Calculations on TaMoS2Se2 (R3m, rhombohedral) with SG4 yield a density of electronic states g(E) within roughly 0.2 eV on either side of the Fermi level of 0.431 states/eV per atom.
With r²SCAN, we obtain for Sc2FeSn4Ge2 (I4/mmm, tetragonal) (remark: doubtful) a density of electronic states g(E) within roughly 0.2 eV on either side of the Fermi level of 0.189 states/eV per atom.
With GGA-PBEsol, we obtain for Nb6NiPt (Pm-3, cubic) a density of electronic states g(E) within roughly 0.2 eV on either side of the Fermi level of 1.146 states/eV per atom, a VRH shear modulus G of 87.44 GPa, a VRH Young's modulus of 230.4 GPa, a single-crystal elastic constant C11 of 394.1 GPa, a single-crystal elastic constant C12 of 118.2 GPa and a single-crystal elastic constant C44 of 63.90 GPa.
Calculations on ScMn2Sn2 (I4/mmm) with r²SCAN (remark: not the ground state) yield a density of electronic states g(E) within roughly 0.2 eV on either side of the Fermi level of 0.592 states/eV per atom, a DOS spin polarization near EF of -54.21 % and a maximum atom-resolved spin moment of 3.923 μB.
Calculations on CaAu5Si2 (Immm, orthorhombic) (-1% [010] uniaxial strain) with LDA yield a density of electronic states g(E) within roughly 0.2 eV on either side of the Fermi level of 0.314 states/eV per atom.
With HISS, we obtain for V3In (P4/mmm, tetragonal) a density of electronic states g(E) within roughly 0.2 eV on either side of the Fermi level of 0.482 states/eV per atom and a Fermi velocity averaged over the Fermi surface of 2.894 10⁵ m/s.
With MS-PBEl, we obtain for MoNb6Au (Amm2, orthorhombic) a density of electronic states g(E) within roughly 0.2 eV on either side of the Fermi level of 0.819 states/eV per atom.
Calculations on Co2B (I4/mcm) (at 7.5 GPa) with HSE12s (remark: doubtful: it relaxed to a cell whose proportions differ from the given one's by over 8%) yield a density of electronic states g(E) within roughly 0.2 eV on either side of the Fermi level of 0.221 states/eV per atom, a DOS spin polarization near EF of -23.53 % and a maximum atom-resolved spin moment of 1.998 μB. Experimentally, Co2B (tetragonal CuAl2-type, I4/mcm) at ambient pressure has an ordered moment of 0.8 μB (for Co).
Calculations on Co4PtAl3 (P4mm, tetragonal) with AM05 yield a density of electronic states g(E) within roughly 0.2 eV on either side of the Fermi level of 0.715 states/eV per atom, a DOS spin polarization near EF of -39.16 % and a maximum atom-resolved spin moment of 1.735 μB.
With HSE06, we obtain for In2B2P3As (P3m1) a density of electronic states g(E) within roughly 0.2 eV on either side of the Fermi level of 0.211 states/eV per atom.
With SCAN+rVV10, we obtain for GeSi6C3 (R3m, rhombohedral) (at 1.5 GPa) (remark: doubtful: the cell's symmetry or starting geometry may have kept it from a lower structure) a density of electronic states g(E) within roughly 0.2 eV on either side of the Fermi level of 0.274 states/eV per atom.
With HSE06, we obtain for Ti3SiO (Cmcm, orthorhombic) a density of electronic states g(E) within roughly 0.2 eV on either side of the Fermi level of 0.252 states/eV per atom.
With LDA, we obtain for Sc2InS (R-3m) (-3% uniaxial strain along [1-100]) a density of electronic states g(E) within roughly 0.2 eV on either side of the Fermi level of 0.490 states/eV per atom, a Fermi velocity averaged over the Fermi surface of 4.039 10⁵ m/s, a total energy per atom referenced to zero strain of 5.972 meV/atom and a σ (uniaxial, tension positive) of -3.244 GPa.
With MS2, we obtain for Fe6AlSi (P-6m2, hexagonal) a density of electronic states g(E) within roughly 0.2 eV on either side of the Fermi level of 0.528 states/eV per atom, a DOS spin polarization near EF of -11.33 % and a maximum atom-resolved spin moment of 2.182 μB.
Calculations on Hf2VS2Se4 (Cm, monoclinic) with rev-vdW-DF2 yield a density of electronic states g(E) within roughly 0.2 eV on either side of the Fermi level of 0.491 states/eV per atom, a DOS spin polarization near EF of 79.85 % and a maximum atom-resolved spin moment of 1.163 μB.
Calculations on SbAl4PAs4 (Imm2, orthorhombic) (at 8 GPa) with HSE06 yield a density of electronic states g(E) within roughly 0.2 eV on either side of the Fermi level of 0.191 states/eV per atom.